- In2SeS in Pmn21: DFT-PBEsol formation energy -0.50 eV/atom
- NaCl-type lanthanum phosphide, -2.4% equibiaxial strain in (001): PET-OMat-S (machine-learned potential) (remark: without LO-TO splitting) highest zone-center phonon frequency 179 cm-1
- orthorhombic WNb2ReS8 in Pmm2, no. 25, -1% isotropic strain within the (001) plane: r2SCAN+D3(BJ) density of states within about 0.4 eV of the Fermi level 0.250 states/eV per atom, energy relative to the unstrained cell 1.959 meV/atom, mean in-plane stress, positive in tension -1.530 GPa
- YCo5 in P6/mmm: AM05 volume 13.1 Å³/atom; vs observed: volume = 13.88 Å³/atom (diffraction)
- HfZr$_{3}$O$_{8}$ in Amm2, -3% uniaxial strain parallel to [001]: DFT-PBE longest distance from Hf to its first shell of neighbours 2.079 Å, mean transverse strain 0.315 %
- CsFeBr$_{4}$ in P4/mmm: r2SCAN+rVV10 (remark: doubtful: it includes the strain energy of another functional's geometry) formation energy -1.28 eV/atom
- VSbO$_{3}$ in Cc: PBE+U formation energy -2.06 eV/atom
- Zr$_{2}$Pt$_{2}$Te$_{3}$Se$_{5}$, two-dimensional structure: DFT-PBE formation energy -0.69 eV/atom
- HfTiGe2Si2 in F222, +2.4% biaxial strain in the (001) plane: DFT (r2SCAN) density of states within about 0.2 eV of the Fermi level 0.326 states/eV per atom, energy relative to the unstrained cell 13.10 meV/atom, mean in-plane stress, positive in tension 5.202 GPa
- Zr$_{2}$NbV$_{2}$Re in C2/m: PET-MAD-S 1.6 (machine-learned potential) lowest optical phonon at the zone centre (negative if imaginary) 128.3 cm⁻¹
- rock-salt cadmium selenide: PBE+D3(BJ) (remark: doubtful) density of states within about 0.2 eV of the Fermi level 0.175 states/eV per atom
- TaNbCN in R3m, shear strain of +6.75% between the [1-100] and [0001] directions: SevenNet-0 (machine-learned potential) energy relative to the unstrained cell 19.55 meV/atom, shear stress 9.323 GPa
- In$_{3}$Al$_{3}$As$_{2}$Sb$_{4}$ in P3m1: PET-MAD-S 1.6 (machine-learned potential) (remark: without LO-TO splitting) highest zone-center phonon frequency 354 cm-1
- Nb$_{2}$CN in P4/nmm, +4.5% uniaxial strain parallel to [001]: DFT (r2SCAN) density of states within about 0.2 eV of the Fermi level 0.455 states/eV per atom
- beta-silicon nitride, +2.25% biaxial (0001) strain at constant perpendicular cell length: HSE06@PBE computed smallest direct gap 5.910 eV; vs observed: unstrained Si3N4 (cubic spinel, Fd-3m): band gap = 4.8 eV (powder, soft X-ray absorption and emission spectroscopy)
- KPbCl3 in Pm-3m: DFT-PBEsol lowest optical phonon at the zone centre (negative if imaginary) -69.08 cm⁻¹
- Cs$_{2}$RbGe$_{3}$I$_{9}$ in P-3m1: DFT-PBEsol (remark: doubtful: it includes the strain energy of another functional's geometry) formation energy -0.99 eV/atom
- Mo$_{4}$SSe$_{7}$ in Cm, +1.6% uniaxial strain parallel to [010]: GFN1-xTB (tight binding) (remark: doubtful: it relaxed to a cell whose proportions differ from the given one's by over 8%) mean electron effective mass 0.99 m_e
- RuTiO$_{4}$ in Cmmm: DFT (r2SCAN) density of states within about 0.2 eV of the Fermi level 0.392 states/eV per atom, spin polarisation near the Fermi level -90.38 %, largest spin moment on one atom 1.143 μB
- Pt2Ag2AlAs in P4mm, +0.5% biaxial strain in the (100) plane: PET-OMat-S (machine-learned potential) volume 17.8 Å³/atom
- CdHgBe$_{2}$S$_{4}$ in P3m1: DFT-PBE elastic Debye temperature 294.7 K
- LaPb$_{2}$NbO$_{6}$ in Amm2, +1.5% equibiaxial strain in (001): DFT-PBE energy relative to the unstrained cell 2.714 meV/atom, mean in-plane stress, positive in tension 1.626 GPa
- CsCl-type YAg: DFT-PBEsol volume 23.0 Å³/atom; vs observed: volume = 23.52 Å³/atom (diffraction)
- CeRhCd$_{2}$In$_{3}$ in P-4m2: revTPSS net magnetic moment 0.12 μB/atom